First-principles data

Formula	Symmetry	System	measured	Method	Remark	Calculated smallest direct gap [eV]
orthorhombic Rb3CsP2Br10	Pmm2	-	-	LDA	-	2.527
Pb2SeS	P4/mmm	+4.5% shear strain between [001] and [110]	unstrained PbS0.5Se0.5 (alloy, Fm-3m): band gap 0.33 eV (300 K)	AM05	doubtful: the gap is so narrow that the bands may be crossed or inverted	0.043
triclinic C4Br4S3	P-1	+1.5% biaxial strain in the (010) plane, other dimensions held	-	DSH	-	4.212
hexagonal Zn2AuSr2Sb3	P63/mmc	at 0.5 GPa	-	B3LYP	doubtful	0.177
triclinic C4H4TlI3N2	P-1	-0.75% uniaxial strain along [010]	-	PBE0+SOC	-	3.435
cubic ZnCdCs2F6	Fm-3m	-	-	MN12-SX	-	5.711
trigonal Bi2K3Cs3	P3m1	-	-	r²SCAN-L	-	0.278
monoclinic Cd2Cu2Ba2Te5	C2/m	-	-	DD-RSH-CAM	-	1.831
monoclinic Bi2Hg3S2Cl8	C2/m	-	optical gap 3.26 eV (at an unstated temperature, by optical measurement)	PBE0@PBE	-	4.833
trigonal Cu2Mg2Ba3As4	P-3m1	-	-	HSE06	-	1.256
monoclinic ZrHf2Ba2O8	C2/m	-	-	HSE06	-	5.803
rhombohedral PbPtH6	R-3m	-	-	HSE06	-	3.871